akimotoite (MgSiO<sub>3</sub>) (R-3), at 6 GPa by GGA-PBE → electron effective mass 0.40 m_e
tetragonal PtAgCu<sub>2</sub> (I-4m2) by GGA-PBEsol → B<sub>0</sub> 179 GPa
B2PSb (R3m), +2% biaxial strain in the (0001) plane by PBEsol on HSE06 bands with spin–orbit coupling (remark: doubtful) → μ<sub>p</sub> at room temperature (isotropic average) 2444 cm² V⁻¹ s⁻¹, average hole mobility in the strained plane at room temperature 3135 cm² V⁻¹ s⁻¹, μ<sub>h</sub> (300 K, perpendicular to the strained plane) 1061 cm² V⁻¹ s⁻¹
rock-salt NaBr by GGA-PBEsol (remark: without LO-TO splitting) → maximum zone-center phonon frequency (no LO-TO splitting) 137 cm^-1; vs lab value: NaBr (Fm-3m): highest zone-centre phonon = 135 cm⁻¹ (film, far-infrared transmission)